Simulation summary

At the PET-OMAD-S (machine-learned potential) level, Ge2InSb3Te4Se4 (space group Cm) (remark: without LO-TO splitting) shows a highest-frequency Γ mode without LO–TO splitting of 179 cm⁻¹.
According to PBEsol, cubic WC (biaxial ε∥ = -1.5%, (110) plane) (remark: without LO-TO splitting) has a highest-frequency Γ mode without LO–TO splitting of 487 cm⁻¹.
When GaAs (P63mc) is measured, the highest zone-centre phonon is 267 cm⁻¹ (nanostructure, Raman scattering at room temperature). At the PW91 level, wurtzite GaAs (-0.75% strain applied along the [0001] axis) (remark: without LO-TO splitting) shows a highest-frequency Γ mode without LO–TO splitting of 256 cm⁻¹.
According to MACE-MPA-0 (machine-learned potential), trigonal Pt5Rh2Ru7 (space group #156) (remark: without LO-TO splitting) has a highest-frequency Γ mode without LO–TO splitting of 254 cm⁻¹.
At the MACE-MPA-0 (machine-learned potential) level, trigonal Co8Ta3Al (space group #156) (remark: without LO-TO splitting) shows a highest-frequency Γ mode without LO–TO splitting of 328 cm⁻¹.
According to SevenNet-l3i5 (machine-learned potential), orthorhombic Ti2YKO6 (space group #38) (remark: without LO-TO splitting) has a highest-frequency Γ mode without LO–TO splitting of 750 cm⁻¹.
According to PET-OMat-S (machine-learned potential), monoclinic Pt3IrSi4 (space group #6) (remark: without LO-TO splitting) has a highest-frequency Γ mode without LO–TO splitting of 423 cm⁻¹.
When AlAs (zinc blende, F-43m) is measured, the highest zone-centre phonon is 363 cm⁻¹ (Raman). According to PBE, WZ AlAs (remark: without LO-TO splitting) has a highest-frequency Γ mode without LO–TO splitting of 350 cm⁻¹.